- LaMn2O6 in P-31m: PBEsol (remark: without LO-TO splitting) top zone-centre optical mode 695 cm⁻¹
- SnCdAgCuSTe<sub>3</sub> in P1: HSE12s harmonic mean of the directional hole effective masses 0.244 m_0
- GaGeIO<sub>6</sub> in P312, at the lattice parameters of GaPbIO<sub>6</sub>: G0W0+BSE E<sub>B</sub> of the lowest-lying direct exciton 0.494 eV, lowest bright exciton energy 3.329 eV, BSE refractive index at 589 nm 2.248
- VIr in Pm-3m: SCAN net magnetic moment μ 0.85 Bohr magnetons per atom
- Cs2PdCuCl6 in I4/mmm: HSE06 theoretical band gap 0.00 eV
- Ge<sub>3</sub>Si<sub>2</sub>C in P3m1, (10-10) in-plane biaxial strain of -1%: PBEsol lowest Γ-point phonon frequency excluding acoustic modes (imaginary reported as negative) 65.79 cm⁻¹
- Sc<sub>3</sub>Gd<sub>3</sub>TeO<sub>12</sub> in R3: HISS net magnetic moment μ 1.11 Bohr magnetons per atom
- PbAg<sub>2</sub>GeCl<sub>6</sub> in R3: WC theoretical band gap 2.54 eV
- SnSe in P3m1, +2.4% biaxial strain in the (0001) plane, other dimensions held: r²SCAN+rVV10 lowest Γ-point phonon frequency excluding acoustic modes (imaginary reported as negative) 140.3 cm⁻¹
- ZrHfSbP in R3m: PBEsol+SOC density of states N(E) averaged over approximately E<sub>F</sub> ± 0.2 eV 0.126 states/eV per atom
- RuAsP in Pmn2<sub>1</sub>: r2SCAN harmonic mean of the directional hole effective masses 0.317 m_0
- ordered Sc<sub>0.5</sub>In<sub>0.5</sub>N in P-4m2: AM05 Γ-point frequency of the computational cell's topmost phonon branch 622.7 cm⁻¹, formation energy referenced to the F-43m phases of InN and ScN 0.056 meV/atom
- TiMoSi2C4 in P3m1: PET-OMat-S (machine-learned potential) E<sub>f</sub> 0.10 eV atom⁻¹
- Al<sub>6</sub>N<sub>2</sub>P<sub>3</sub>As in P3m1: PBEsol stiffness matrix element C44 37.54 GPa, ν (Hill average) 0.312, Vickers hardness H<sub>V</sub> from an empirical formula 6.413 GPa, polycrystalline longitudinal sound velocity 7.333 km s⁻¹, polycrystalline shear wave velocity 3.836 km s⁻¹, Debye temperature (elastic) 495.4 K
- VCo in Pm-3m: r2SCAN average volume per atom 12.1 Å³ per atom
- Sr2ZnPAs in Cmc21: PET-OMat-S+D3(BJ) (machine-learned potential) B<sub>0</sub> 48 GPa
- Ni<sub>2</sub>ReTi<sub>3</sub> in P4/mmm: MACE-MPA-0 (machine-learned potential) average volume per atom 14.2 Å³ per atom
- Hg<sub>6</sub>MgSe<sub>5</sub>Te<sub>2</sub> in R3m, (0001) in-plane biaxial strain of -1.6%: r2SCAN average volume per atom 30.3 Å³ per atom
- CuTi<sub>2</sub>C in P6<sub>3</sub>/mmc: PBEsol average volume per atom 12.6 Å³ per atom
- Pt<sub>2</sub>HfS<sub>2</sub>Se<sub>4</sub> in Cm: BEEF-vdW (remark: doubtful: it relaxed to a cell whose proportions differ from the given one's by over 8%) theoretical band gap 0.80 eV
- Mg3Zn2In in P4/mmm: HSE06 (remark: doubtful: it includes the strain energy of another functional's geometry) E<sub>f</sub> -0.06 eV atom⁻¹
- VFeO<sub>4</sub> in F222: rev-vdW-DF2 (remark: doubtful: it includes the strain energy of another functional's geometry) E<sub>f</sub> -1.93 eV atom⁻¹; vs lab value: VFeO4 (P-1): formation enthalpy -277.72 kcal/mol (298 K)
- thortveitite-type Mg<sub>2</sub>P<sub>2</sub>O<sub>7</sub>: r2SCAN average volume per atom 10.7 Å³ per atom; vs lab value: volume 10.69 Å³/atom (diffraction)
- MnCoRhTa in I-4m2: optB88-vdW density of states N(E) averaged over approximately E<sub>F</sub> ± 0.4 eV 1.024 states/eV per atom, highest spin magnetic moment among all atomic sites 2.036 μ_B
- Sn2TiSiO6 in R3: vdW-DF-cx electron effective mass m* 1.67 m_0
- SnSrS<sub>2</sub> in R-3m: GW (G0W0 from PBE) theoretical band gap 1.98 eV
- Zr2Al in P-62m: PBEsol lowest Γ-point phonon frequency excluding acoustic modes (imaginary reported as negative) 125.2 cm⁻¹
- BaSrCu2 in P4/mmm: PET-MAD-S 1.6 (machine-learned potential) average volume per atom 28.0 Å³ per atom
- ZnSn<sub>3</sub>SSe<sub>3</sub> in R3m: PBEsol mass density 5.960 g/cc, average nearest-neighbor distance 2.730 Å, length of lattice vector a 3.998 Å, length of lattice vector c 41.70 Å, ⟨d<sub>NN</sub>⟩ (Zn site, 6-fold coordination) 2.722 Å
- SrPb3S4 in Pm-3m: PBEsol E<sub>f</sub> -0.97 eV atom⁻¹
- IrNaTl<sub>2</sub>F<sub>6</sub> in Fm-3m: PBEsol B<sub>0</sub> 51 GPa
- Ag<sub>5</sub>Zr in Cmmm: PBEsol lowest Γ-point phonon frequency excluding acoustic modes (imaginary reported as negative) 90.82 cm⁻¹